Calculated properties

Tl5AgO2Te in P4/mmm | GAM | density of states within about 0.2 eV of the Fermi level: 0.218 states/eV per atom
tetragonal Al2 Ge1 La1 Zn1 in I4mm, #107 | vdW-DF-C09 | formation energy: -0.48 eV per atom
CoPtNiSi3 in Pmm2, +0.5% biaxial strain in the (100) plane | TPSS | density of states within about 0.2 eV of the Fermi level: 0.540 states/eV per atom
trigonal In3 Ni1 Pd2 in P3m1, #156 | PBEsol | volume: 17.9 Å³ per atom
Li3PSSe3 in Cm | PET-OMAD-S (machine-learned potential) (remark: without LO-TO splitting) | highest zone-center phonon: 509 cm⁻¹
anhydrous copper nitroprusside (FeCuC5N6O), -0.8% (110) biaxial strain | MACE-MPA-0 (machine-learned potential) | volume: 19.7 Å³ per atom
InAl4As4Sb in I-4m2 | HSE06 | onset of strong absorption (10 per μm): 2.776 eV | reflectance at 589 nm: 29.70 % | refractive index at 589 nm: 3.393 | extinction coefficient at 589 nm: 0.091 | refractive index at 193 nm: 1.549 | extinction coefficient at 193 nm: 2.829
orthorhombic Ag2 Li1 Se4 Ta1 in Ima2, #46 | HSE06 (remark: doubtful: it includes the strain energy of another functional's geometry) | energy relative to the P-42m order: 262.3 meV/atom
trigonal O6 Re1 Sr1 Te1 in P312, #149 | r2SCAN | lowest optical phonon at the zone centre (negative if imaginary): -381.1 cm⁻¹
tetragonal Ca3 Nd1 Pd4 in P4/mmm, #123 | MACE-MPA-0 (machine-learned potential) | volume: 22.5 Å³ per atom
rhombohedral Au1 Bi4 Pd2 in R-3m, #166, at 3 GPa | PBEsol+DMFT | largest lasting moment of a d shell in the paramagnet: 0.015 μB | largest instantaneous moment of a d shell: 0.689 μB | mass enhancement of the quasiparticles: 1.007
ZrTlAl2 in P4/mmm | r2SCAN | elastic constant C33: 140.6 GPa | elastic constant C44: 37.51 GPa | Poisson's ratio (Hill average): 0.346
Co6SiSb in P4/mmm, -2.25% uniaxial strain along [001], other dimensions held | r2SCAN | density of states within about 0.2 eV of the Fermi level: 0.861 states/eV per atom | spin polarisation near the Fermi level: -71.79 % | largest spin moment on one atom: 1.835 μB
trigonal Ba1 Ge1 Ir1 O6 in P312, #149 | rSCAN (remark: doubtful: it includes the strain energy of another functional's geometry) | formation energy: -1.73 eV per atom
HfSb in P213 | r2SCAN-L | density of states within about 0.2 eV of the Fermi level: 0.379 states/eV per atom
monoclinic C2 N4 O4 S3 in C2/c, #15, at 3 GPa | r2SCAN+D3(BJ) | hole mass (harmonic mean over directions): 2.087 m_e
trigonal Mn3 Se2 Sn3 Te4 in P3m1, #156 | SevenNet-0 (machine-learned potential) (remark: doubtful: it relaxed to a cell whose proportions differ from the given one's by over 8%; without LO-TO splitting) | highest zone-center phonon: 208 cm⁻¹
A-type yttrium oxide | r2SCAN | calculated band gap: 4.69 eV; vs measured: Y2O3 (Ia-3): optical gap 5.61 eV (polycrystal, Tauc analysis of the UV absorption edge)
trigonal ordered Cd0.75Hg0.25Se0.625Te0.375 in P3m1, #156 | r2SCAN | density: 6.127 g/cm³ | mean distance to the nearest neighbour: 2.707 Å | lattice constant a: 4.461 Å | lattice constant c: 29.15 Å | mean distance from the Hg site to its 4 nearest neighbours: 2.735 Å
rhombohedral La2 Ni9 Sc1 in R-3m, #166 | SevenNet-0 (machine-learned potential) (remark: without LO-TO splitting) | highest zone-center phonon: 304 cm⁻¹
In2Ga2AlSb5 in C2 | PET-OMat-S+D3(BJ) (machine-learned potential) | formation energy: -0.05 eV per atom
trigonal Br6 Ca2 Pb1 in P-31m, #162 | HSE06+D3 | bulk modulus: 12 GPa
trigonal C6 Si3 Ta2 Ti1 in P3m1, #156, +2% (11-20) biaxial strain | PET-OMat-S (machine-learned potential) | energy relative to the unstrained cell: 11.81 meV/atom | mean in-plane stress, positive in tension: 7.645 GPa
trigonal F6 Mn1 Sr1 in P312, #149 | HSE06 | magnetic moment: 0.38 μB per atom